Hf2CrN3 [Immm], biaxial ε_∥ = -0.75%, (001) plane; AM05; computed band gap: 0.00 eV
In3BAs4 [Pmm2]; HISS; computed band gap: 0.81 eV
Ag2HgGeTe4 [I-42m]; LAK; computed band gap: 0.00 eV
CsRb3H4Se4 [P1]; DFT (r2SCAN); computed band gap: 3.14 eV
In5GaAs2Sb4 [C2]; GAM; computed band gap: 0.00 eV
methane (CH4) [C2/c], at p = 4 GPa; HISS; computed band gap: 10.59 eV
CsK2SbO4 [I-42m], at p = 5 GPa; DFT (LDA); computed band gap: 2.97 eV
Y4AsP2Se [P2/m], -1.5% biaxial strain in the (001) plane; DFT (r2SCAN); computed band gap: 0.00 eV
CaPtAl [P-62m]; vdW-DF-cx; computed band gap: 0.00 eV
Ru2PtAl3 [P4/mmm]; WC; computed band gap: 0.00 eV
CdAt2 [I-42d]; hybrid DFT (HSE06); computed band gap: 2.42 eV
SrLi2GeS2Se2 [C2]; TM (remark: doubtful: the cell isn't fully relaxed); computed band gap: 1.76 eV
Ga3AlAsSb2P [Pm]; HISS+SOC; computed band gap: 1.22 eV
AgCuTlInSe4 [I-4]; TPSS; computed band gap: 0.00 eV
ZrSi2C3 [Imm2], uniaxial [010] strain of +3%, laterally clamped; AM05; computed band gap: 0.34 eV
cesium sodium iron chloride double perovskite [Fm-3m], under +2.25% shear between [001] and [110]; B1WC; computed band gap: 2.67 eV [measured: Cs2NaFeCl6 (Fm-3m): optical gap 2.48 eV (at 90 K, by optical absorption, on a single crystal)]
YCuSnSe2S [Cc], biaxial ε_∥ = +1.2%, (100) plane; GW (G₀W₀@r2SCAN); computed band gap: 1.76 eV
BaGaPO [P3m1]; DFT (LDA); computed band gap: 1.49 eV
Sr2Ca2Bi2S [I4/mmm], uniaxial strain ε = -3% along [001]; GW (G₀W₀@HSE06); computed band gap: 1.25 eV
InGa3Te3S [P3m1]; optB86b-vdW; computed band gap: 0.52 eV
Co2Pt8ZnCd [I4/mmm]; PBEsol+SOC; computed band gap: 0.00 eV
TaIr [Cmmm], constrained to the VIr lattice; hybrid DFT (HSE06); computed band gap: 0.00 eV
Al2B4N3P3 [C222], uniaxial strain ε = -1.5% along [100]; MN12-SX; computed band gap: 1.20 eV
KTlI2 [R3m]; hybrid DFT (HSE06); computed band gap: 3.61 eV